DFT results

compound	space group	case	functional	remark	result	measured
VNiPd	Pmmn, no. 59	-	GGA-PBEsol	-	volume 12.5 Å³/atom	-
TiMnPd₆	P4/mmm, no. 123	-	WC	-	density of states within about 0.2 eV of the Fermi level 0.789 states/eV per atom; spin polarisation near the Fermi level 13.79 %; largest spin moment on one atom 3.814 μB	-
Fe₇Co₂	P-3m1, no. 164	-	GGA-PBEsol	-	density of states within about 0.2 eV of the Fermi level 0.642 states/eV per atom; spin polarisation near the Fermi level 13.31 %; largest spin moment on one atom 2.539 μB; magnetocrystalline anisotropy (positive for an easy axis) -0.002 meV/atom; magnetocrystalline anisotropy per volume (positive for an easy axis) -0.027 MJ/m³; orbital moment of the most magnetic element 0.048 μB	-
Ge2ZnS2Te	P-3m1	on the lattice of Ge2SnS2Te	HSE06	-	theoretical band gap 0.55 eV	-
BaPbTi₂O₆	Amm2, no. 38	at p = 10 GPa	HSE06	-	theoretical band gap 3.12 eV	-
W3Mo3Ni2	P4mm	-	GGA-PBEsol	-	lowest optical phonon at the zone centre (negative if imaginary) 118.4 cm⁻¹	-
delafossite CuAlO₂	R-3m, no. 166	+2% strain along [0001], no Poisson relaxation	HSE06	-	theoretical smallest direct gap 4.032 eV; energy relative to the unstrained cell 6.246 meV/atom; uniaxial stress, positive in tension 11.06 GPa	-
TiWAs2	Pmc21	-	PET-OMat-S (machine-learned potential)	-	volume 16.9 Å³/atom	-
SrCu₂S₂	P-3m1, no. 164	-	r²SCAN	-	theoretical smallest direct gap 1.353 eV	-
In₄NPAs₂	P-4m2, no. 115	-	TASK	-	onset of strong absorption (10 per μm) 1.687 eV; reflectance at 589 nm 27.44 %; refractive index at 589 nm 3.047; extinction coefficient at 589 nm 0.647; refractive index at 193 nm 1.887; extinction coefficient at 193 nm 2.313	-
GeHfO3	P4mm	-	LAK	-	median energy of the optical transitions 6.905 eV	-
Hf₄ZrTi₃O₄	Cm, no. 8	(010)-plane biaxial strain: -1.6%	PBEsol+DMFT	-	largest lasting moment of a d shell in the paramagnet 0.091 μB; largest instantaneous moment of a d shell 1.548 μB; mass enhancement of the quasiparticles 1.109	-
Hf3NbCN3	Amm2	-1.5% biaxial strain in the (001) plane	PBEsol+DMFT	-	largest lasting moment of a d shell in the paramagnet 0.117 μB; largest instantaneous moment of a d shell 1.627 μB; mass enhancement of the quasiparticles 1.063	-
Ca₃IrO₆	Fm-3m, no. 225	-	MACE-MPA-0 (machine-learned potential)	-	volume 13.9 Å³/atom	-
UGe₂	Cmmm, no. 65	(100) in-plane biaxial strain of +4.5%, no out-of-plane cell relaxation	r²SCAN	-	density of states within about 0.2 eV of the Fermi level 0.979 states/eV per atom; spin polarisation near the Fermi level 45.78 %; largest spin moment on one atom 2.205 μB	unstrained UGe2 (orthorhombic, Cmmm): ordered moment = 1.4 μB (for U, quoted from earlier experiment)
Cu₂NF	I4₁/amd, no. 141	-	EV93	-	density of states within about 0.2 eV of the Fermi level 0.827 states/eV per atom	-
MoCo₅	Cmmm, no. 65	(100)-plane biaxial strain: -3%	BEEF-vdW	-	density of states within about 0.2 eV of the Fermi level 1.155 states/eV per atom; spin polarisation near the Fermi level -38.69 %; largest spin moment on one atom 1.363 μB	-
Au₂CuIn	Fm-3m, no. 225	-	r²SCAN	-	density 13.95 g/cm³; mean distance to the nearest neighbour 2.807 Å; lattice constant a 6.483 Å; mean distance from the In site to its 8 nearest neighbours 2.807 Å	-
Hg₆S₂SeTe₃	C2/m, no. 12	-	r²SCAN	-	density of states within about 0.4 eV of the Fermi level 0.460 states/eV per atom	-
NbPt4S6Se4	P3m1	+2.4% uniaxial strain along [11-20]	r2SCAN+rVV10	-	mean transverse strain -1.099 %	-
BeMg2SSe2	Imm2	-	GGA-PBEsol	-	elastic Debye temperature 309.1 K	-
CaYLi₂Ga₂	P-3m1, no. 164	-	vdW-DF2	doubtful: it includes the strain energy of another functional's geometry	formation energy -0.38 eV/atom	-
Gd₃HfO	P-4m2, no. 115	-	GGA-PBEsol	-	elastic constant C33 122.5 GPa; elastic constant C44 54.63 GPa; highest zone-centre vibration of the computed cell 389.6 cm⁻¹; largest spin moment on one atom 6.943 μB; Poisson's ratio (Hill average) 0.273; longitudinal speed of sound in a polycrystal 3.715 km/s	-
Mn₂Fe₂PtNi₃	C2/m, no. 12	-	HSEsol	-	density of states within about 0.4 eV of the Fermi level 0.360 states/eV per atom; largest spin moment on one atom 4.017 μB	-